DFT results

DFT (PBEsol) gives monoclinic BaEuNi$_4$P$_4$ [C2/m] (biaxially strained by +2.4% in the (100) plane) (remark: doubtful) a N(E) within ~0.2 eV of E$_F$ of 0.853 states/eV per atom and a spin polarization ratio near the Fermi energy of 21.07 %.
PET-OMat-S+D3(BJ) (machine-learned potential) predicts that HgCd3S3Se [P3m1] has a second-order elastic constant C$_{44}$ of 13.55 GPa.
r2SCAN meta-GGA predicts that hcp Cd [P63/mmc] (-4.5% biaxial strain in the (0001) plane) has an average in-plane stress (σ$_{xx}$ + σ$_{yy}$)/2 (tensile > 0) of -9.152 GPa.
DFT (PBEsol) gives rhombohedral YZnPO [R$\bar{3}$m] (biaxially strained by +0.8% in the (10$\bar{1}$0) plane) a unit-cell parameter a of 3.841 angstrom, a c of 30.23 angstrom, a calculated density of 5.158 g/cm³, an average nearest-neighbor distance of 2.299 angstrom, a shortest center-to-vertex distance in the Y coordination polyhedron of 2.246 angstrom and a maximum distance from Y to its first-shell neighbors of 2.297 angstrom. In experiments on unstrained YZnPO (R-3m), a = 3.883 Å.
DFT-LDA gives hexagonal VN [P6$_3$/mmc] a formation enthalpy of -1.57 eV/atom. When VN (Fm-3m) is measured, the formation enthalpy is -217 kJ/mol (298 K).
RPBE predicts that Sc3YBN5 [#160] (remark: doubtful: it includes the strain energy of another functional's geometry) has a formation enthalpy of -0.90 eV/atom.
SCAN predicts that orthorhombic Sn$_2$GeC [Pmm2] has a volume per atom of 21.5 A^3/atom.
WC predicts that PdPt3 [R-3m] (on the lattice of PdNi3) has a N(E) within ~0.2 eV of E$_F$ of 1.178 states/eV per atom and an average Fermi velocity of 5.302 10⁵ m/s.